DFT results

Crystal  Symmetry  Case  Method  Computed bandgap energy [eV]  lab value
CrRh  #51  at 4 GPa  PBEsol  0.0  -
Mo6GaSb  #200  -  HISS  0.0  -
Ta3Cr  Pm-3n  on the lattice of Mo3Cr  LDA  0.0  -
Lu3CuAg2O6  #12  -  r2SCAN+rVV10  2.4  -
B1 magnesium selenide  -  at 1.5 GPa  TASK  4.2  MgSe (zinc blende, F-43m) at ambient pressure: band gap = 4.05 eV (300 K)
Ti2S3Te  P3m1  -  HSE06  0.0  -
beta-HgS  F-43m  +3.6% shear strain between [110] and [001]  LDA  0.0  HgS (F-43m): optical gap = 0.54 eV (film, absorption edge from transmission and reflection)
Cd4Hg2Se2TeS3  C2  at 4 GPa  r2SCAN+rVV10  0.7  -